Simulation summary

| Formula | Space group | Case | experimental value | Method | Remark | Result |
|---|---|---|---|---|---|---|
| Sn₂TlKBr₆ | R3 | - | - | DFT-HSE06 | - | calculated smallest direct gap 3.056 eV |
| InLu₃C₂F₄ | Cm | - | - | DFT-r2SCAN | - | calculated smallest direct gap 1.694 eV |
| ordered CsLiSe₀.₅Te₀.₅ | P4mm | - | - | DD-r2SCANH | - | calculated smallest direct gap 3.804 eV |
| Ba2Sb2O7 | Imma | on the lattice of Sr2Sb2O7 | - | DFT-r2SCAN | - | calculated smallest direct gap 2.777 eV |
| ordered In₀.₇₅Al₀.₂₅P₀.₂₅Sb₀.₇₅ | R3m | on the lattice of Ga3AlPSb3 | - | DFT-HSE06 | doubtful | calculated smallest direct gap 0.249 eV |
| TiZnLu₂O₆ | R-3 | - | - | DFT-HSE06 | - | calculated smallest direct gap 4.966 eV; hole mass (harmonic mean over directions) 1.029 m_e; shear modulus (Hill average) 64.73 GPa; Young's modulus (Hill average) 167.4 GPa; elastic constant C11 282.5 GPa; elastic constant C12 146.4 GPa |
| ordered In₀.₂₅Al₀.₇₅P₀.₅Sb₀.₅ | R3m | +1.5% biaxial strain in the (0001) plane | - | r2SCAN0 | - | calculated smallest direct gap 2.008 eV |
| ordered HgIn₀.₅Al₀.₅I₂ | P1 | +1.5% biaxial strain in the (001) plane | - | DFT-HSE06 | - | calculated smallest direct gap 2.934 eV |
| BeMgGe₂As₄ | I-4 | - | - | DFT-HSE06 | - | calculated smallest direct gap 1.524 eV; hole mass (harmonic mean over directions) 0.204 m_e |
| Al₃BN₄ | P-43m | +1% biaxial strain in the (110) plane, other dimensions held | - | DFT (LDA) | - | calculated smallest direct gap 3.182 eV |
| N2S3O2 | C2/c | at 8 GPa | - | HSE06+D3(BJ) | - | calculated smallest direct gap 1.767 eV |
| Bi₂Ge₂O₇ | C2/m | - | - | DFT-HSE06 | - | calculated smallest direct gap 3.158 eV; hole mass (harmonic mean over directions) 1.093 m_e |
| PbLaO₂Br | I4mm | - | - | r2SCANh | - | calculated smallest direct gap 4.278 eV |
| ordered In₀.₅Ga₀.₅N | P3m1 | -2% uniaxial strain along [0001] | In0.5Ga0.5N (alloy, wurtzite, P63mc): band gap 1.75 eV (film, 295 K, optical absorption) | r2SCANh | - | calculated smallest direct gap 1.472 eV; energy relative to the unstrained cell 4.691 meV/atom; uniaxial stress, positive in tension -5.533 GPa |
| Ga5PAs4 | I-4m2 | on the lattice of In5PAs4 | unstrained GaP0.2As0.8 (alloy, F-43m): band gap 1.65 eV (300 K, direct, electroreflectance) | r2SCANh | doubtful: the k-mesh, or the interpolation on it, may be too coarse | calculated smallest direct gap 0.221 eV |
| Sn₂ZnPbSe₄ | C2/m | on the lattice of PbCdSn2Se4 | - | HISS+SOC | - | calculated smallest direct gap 0.921 eV |
| MgCN₂ | R-3m | +1% uniaxial strain along [0001] | - | QSGW | - | calculated smallest direct gap 7.498 eV |
| Pt₂PbSrBa₂O₆ | Cm | - | - | B3PW91 | - | calculated smallest direct gap 2.615 eV |
| BaSnO3 | R-3c | - | BaSnO3 (cubic perovskite, Pm-3m): smallest direct gap 3.1 eV (single crystal, optical transmission) | DFT-PBEsol | - | calculated smallest direct gap 0.899 eV |
| zinc-blende ZnO | - | -2.4% uniaxial strain along [110], other dimensions held | unstrained ZnO (zinc blende, F-43m): band gap 3.27 eV | r2SCAN+rVV10 | - | calculated smallest direct gap 1.081 eV |
| Sn₂SiS₂Se₄ | P3m1 | at 1 GPa | - | HISS | - | calculated smallest direct gap 1.668 eV |
| MgZnI3Br | P1 | - | - | SCAN0 | - | calculated smallest direct gap 5.211 eV |
| BiRb₂CsF₆ | R3 | +1% biaxial strain in the (0001) plane | - | DFT-HSE06 | - | calculated smallest direct gap 6.218 eV; energy relative to the unstrained cell 0.652 meV/atom; mean in-plane stress, positive in tension 0.438 GPa |
| Zn₃Se₂Te | Imm2 | +3% biaxial strain in the (001) plane, other dimensions held | - | DFT-HSE06 | - | calculated smallest direct gap 1.869 eV |